DFT results

Compound & Symmetry & System & experiment & Method & Remark & Result \\
\hline
hexagonal NbSe$_{2}$(0001)/rhombohedral NiS(11-20) stack & - & - & - & r²SCAN+rVV10 & - & d$_{min}$ (film–substrate) 2.45 Å \\
film of face-centered cubic Th(100) on orthorhombic perovskite BaTiO$_{3}$(100) & - & - & - & r²SCAN+rVV10 with HSE06 band edges & this method failed a lab check: a barrier's change between two metals on one substrate & φ$_{Bn}$ 0.278 eV; φ$_{Bp}$ 3.24 eV \\
film of Pd(111) on C-terminated WC(0001) (tungsten carbide structure) & - & - & - & r²SCAN+rVV10 & - & work of separation 4.79 J m⁻²; adhesion energy W$_{ad}$ (capped at twice the metal's surface energy) 3.78 J m⁻²; θ$_{c}$ 0 °; equilibrium interfacial distance d$_{0}$ 1.57 Å \\
film of body-centered cubic Na(100) on cubic Ge(100) & - & - & - & r²SCAN+rVV10 with HSE06 band edges & this method failed a lab check: a barrier's change between two metals on one substrate & φ$_{Bn}$ 0.558 eV; φ$_{Bp}$ 0.113 eV \\
cubic NaCl(100)/cubic SrTiO$_{3}$(100) stack, fit 2 & - & - & - & r²SCAN+rVV10 & - & work of separation 0.384 J m⁻²; d$_{min}$ (film–substrate) 2.57 Å; interfacial dipole energy -0.257 eV \\
F-43m CdSe(110) on Imma SiB3(100), fit 2 & - & - & - & r²SCAN+rVV10 with HSE06 band edges & - & valence band offset E$_{v}$(CdSe) − E$_{v}$(SiB$_{3}$) 0.102 eV; conduction band offset E$_{c}$(CdSe) − E$_{c}$(SiB$_{3}$) -0.697 eV \\
F-43m LiZnP(110) on F-43m ZnSe(110) & - & - & - & r²SCAN+rVV10 & - & work of separation 1.30 J m⁻²; d$_{min}$ (film–substrate) 2.37 Å; interfacial dipole energy -0.811 eV \\
chalcopyrite BeGeN$_{2}$ & - & - & BeGeN2 (Pmc21): band gap = 4.9 eV (powder, diffuse reflectance) & HSE06 & - & calculated band gap 4.5 eV \\
film of cubic CdF$_{2}$(111) on cubic Si(111), fit 3 & - & - & the interface of Si with CdF2: conduction band offset = 0.6 eV (Si's edge is the higher, film, across a thin CaF2 layer on Si(111), XPS) & r²SCAN+rVV10 with HSE06 band edges & - & valence band offset E$_{v}$(CdF$_{2}$) − E$_{v}$(Si) -4.25 eV; conduction band offset E$_{c}$(CdF$_{2}$) − E$_{c}$(Si) -0.136 eV \\
RhPtBe$_{4}$ & F222 & - & - & revTPSS & - & atomic volume 10 Å³/atom \\
VW$_{4}$B$_{3}$ & I4/mcm & - & - & r²SCAN & - & shear modulus μ 211 GPa; Young modulus 525 GPa \\
film of hexagonal WSe$_{2}$(0001) on cubic BAs(111)B & - & - & - & r²SCAN+rVV10 with HSE06 band edges & - & valence band offset E$_{v}$(WSe$_{2}$) − E$_{v}$(BAs) -0.359 eV; conduction band offset E$_{c}$(WSe$_{2}$) − E$_{c}$(BAs) -0.698 eV \\
rhombohedral Ti$_{5}$Al$_{2}$C$_{3}$(0001)/hexagonal AlN(0001)A stack & - & - & - & r²SCAN+rVV10 & - & d$_{min}$ (film–substrate) 1.98 Å; interfacial dipole energy -0.699 eV \\
Cmce Ga(001) on Fm-3m MgO(100), fit 2 & - & - & - & r²SCAN+rVV10 with HSE06 band edges & this method failed a lab check: a barrier's change between two metals on one substrate & φ$_{Bn}$ 3.25 eV; φ$_{Bp}$ 3.45 eV \\
PbTiO$_{3}$/NaTa$_{0.5}$Sb$_{0.5}$O$_{3}$ heterojunction on LaAl$_{0.75}$Ga$_{0.25}$O$_{3}$(001) & - & - & - & a dielectric-dependent hybrid+SOC & - & valence band offset E$_{v}$(PbTiO$_{3}$) − E$_{v}$(NaTa$_{0.5}$Sb$_{0.5}$O$_{3}$) 2.23 eV; calculated band gap E$_{g}$ of PbTiO$_{3}$ 2.16 eV; calculated band gap E$_{g}$ of NaTa$_{0.5}$Sb$_{0.5}$O$_{3}$ 5.56 eV \\
cubic NaCl(110)/tetragonal AgYTe$_{2}$(100) stack & - & - & - & r²SCAN+rVV10 & - & work of separation 0.464 J m⁻²; d$_{min}$ (film–substrate) 2.61 Å; interfacial dipole energy -1.45 eV \\
I222 Ag2BaSnSe4(001) on F-43m BN(110) & - & - & - & r²SCAN+rVV10 & - & work of separation 0.422 J m⁻²; d$_{min}$ (film–substrate) 2.24 Å; interfacial dipole energy -0.914 eV \\
Sc$_{2}$Mg$_{2}$Pt & I4/mmm & partner: Mg(0001) & - & r²SCAN & - & r2SCAN work of adhesion to Mg(0001) 1.07 J m⁻² \\
V$_{2}$WCo & P4/mmm & - & - & r²SCAN & - & B$_{0}$ 226 GPa \\
film of cubic LaCd(110) on monoclinic Bi$_{2}$In$_{4}$S$_{9}$(001) & - & - & - & r²SCAN+rVV10 with HSE06 band edges & this method failed a lab check: a barrier's change between two metals on one substrate & φ$_{Bn}$ 0.662 eV; φ$_{Bp}$ 1.64 eV \\
tetragonal GeO$_{2}$ & - & - & - & an optimally tuned hybrid (PBE-based, with a spin-orbit correction) & - & min. direct gap minus E$_{g}$ (optimally tuned hybrid DFT) 0.00 eV \\
GaN channel with an amorphous Si$_{0.7}$Y$_{0.3}$O$_{1.85}$ dielectric & - & - & - & r²SCAN with hybrid band edges & a learned potential made the glass; this method failed a lab check: barrier for electrons & electron barrier height 3.25 eV \\
film of cubic CdS(110) on cubic RuSe$_{2}$(100), fit 2 & - & - & - & r²SCAN+rVV10 with HSE06 band edges & - & valence band offset E$_{v}$(CdS) − E$_{v}$(RuSe$_{2}$) -0.382 eV; conduction band offset E$_{c}$(CdS) − E$_{c}$(RuSe$_{2}$) 0.502 eV \\
Fm-3m BaS(100) on P213 FeSi(100) & - & - & - & r²SCAN+rVV10 & - & work of separation 1.65 J m⁻²; d$_{min}$ (film–substrate) 2.29 Å; interfacial dipole energy -1.71 eV \\
orthorhombic V$_{3}$B$_{4}$(110)/trirutile ZnSb$_{2}$O$_{6}$(100) stack & - & - & - & r²SCAN+rVV10 & - & d$_{min}$ (film–substrate) 1.40 Å; interfacial dipole energy -1.39 eV \\
face-centered cubic Au(111)/rhombohedral InF$_{3}$(0001) stack & - & - & - & r²SCAN+rVV10 & - & d$_{min}$ (film–substrate) 2.36 Å; interfacial dipole energy -1.37 eV \\
film of rhombohedral CdCl$_{2}$(0001) on cubic GaAs(111)A, fit 2 & - & - & - & r²SCAN+rVV10 with HSE06 band edges & - & valence band offset E$_{v}$(CdCl$_{2}$) − E$_{v}$(GaAs) -4.26 eV; conduction band offset E$_{c}$(CdCl$_{2}$) − E$_{c}$(GaAs) -0.707 eV \\
ZnBe$_{3}$O$_{4}$ & I-42m & - & - & r²SCAN & - & atomic volume 8 Å³/atom \\
face-centered cubic Al(111)/rhombohedral B(10-11) stack, fit 3 & - & - & - & r²SCAN+rVV10 & - & d$_{min}$ (film–substrate) 2.16 Å \\
Fm-3m Pt(100) on P4/nmm SrHCl(001) & - & - & - & r²SCAN+rVV10 with HSE06 band edges & this method failed a lab check: a barrier's change between two metals on one substrate & φ$_{Bn}$ 2.72 eV; φ$_{Bp}$ 2.32 eV \\
film of B1 LiF(100) on defect chalcopyrite ZnAl$_{2}$Se$_{4}$(001), fit 2 & - & - & - & r²SCAN+rVV10 with HSE06 band edges & - & valence band offset E$_{v}$(LiF) − E$_{v}$(ZnAl$_{2}$Se$_{4}$) -5.36 eV; conduction band offset E$_{c}$(LiF) − E$_{c}$(ZnAl$_{2}$Se$_{4}$) 3.26 eV \\
CdSe/In$_{0.1875}$Ga$_{0.8125}$As$_{0.25}$Sb$_{0.75}$ heterojunction on CdSe(110) & - & - & - & HSE06+SOC & - & valence band offset E$_{v}$(CdSe) − E$_{v}$(In$_{0.1875}$Ga$_{0.8125}$As$_{0.25}$Sb$_{0.75}$) -1.37 eV; calculated band gap E$_{g}$ of CdSe 1.39 eV; calculated band gap E$_{g}$ of In$_{0.1875}$Ga$_{0.8125}$As$_{0.25}$Sb$_{0.75}$ 0.293 eV \\